Ba6ZnRu2O12 in #12
functional: DFT (r2SCAN)
logarithmic volume derivative of the magnetic moment: 0.34
K: 99.6 GPa

CrTiV2O6 in #146
functional: r2SCAN+U
total magnetic moment per atom: 0.00 μB per atom

C16H10 in #14
functional: r2SCAN+rVV10
average volume of carbon atoms by Bader partitioning: 11.7 Å^3
average volume of hydrogen atoms by Bader partitioning: 6.7 Å^3

Cs2CeNp2S6 in #12
functional: hybrid DFT (HSE06)
calculated band gap Eg: 1.73 eV

Mo5Pt4 in I4/mmm
functional: DFT (r2SCAN)
formation energy from the elements: -0.21 eV/atom

FeNi14Pd in #38
functional: DFT (r2SCAN)
nearest-neighbour Ni–Ni distance: 2.44 Å
dNN(Fe–Ni): 2.48 Å
dNN(Ni–Pd): 2.49 Å

KYSiSe4 in #4
functional: r2SCAN+rVV10
principal component of the electric field gradient at the potassium site: 0.85 ×10²¹ V/m²
EFG asymmetry parameter η at the K site: 0.39
K quadrupolar coupling constant CQ (absolute value): 1.24 MHz
highest K NQR frequency: 0.637 MHz
principal component of the electric field gradient at the yttrium site: -3.38 ×10²¹ V/m²
EFG asymmetry parameter η at the Y site: 0.91

Ca2ZrTiAs4 in #10
functional: DFT (r2SCAN)
average volume of calcium atoms by Bader partitioning: 13.6 Å^3
average volume of zirconium atoms by Bader partitioning: 14.3 Å^3
average volume of titanium atoms by Bader partitioning: 10.9 Å^3
average volume of arsenic atoms by Bader partitioning: 31.3 Å^3

MnNi2Au in #123
functional: DFT (r2SCAN)
magnetic moment at the Mn site: 3.86 μ_B
magnetic moment at the Ni site: 0.72 μ_B
magnetic moment at the Au site: 0.12 μ_B

C5H6Br2S5 in #2
functional: r2SCAN+rVV10
cell volume per atom: 15.5 Å³/atom
observed: volume = 15.77 Å³/atom (150 K, diffraction)

Sr2MgPt4Zn3 in #115
functional: DFT (r2SCAN)
formation energy from the elements: -0.78 eV/atom

Gd3NbO7 in P-1
functional: DFT (r2SCAN)
hole effective mass at 10° from the b axis: 1.9 m₀
mh* (10° from c): 7.4 m₀
effective mass of holes at 8° to the bc-plane normal: 13 m₀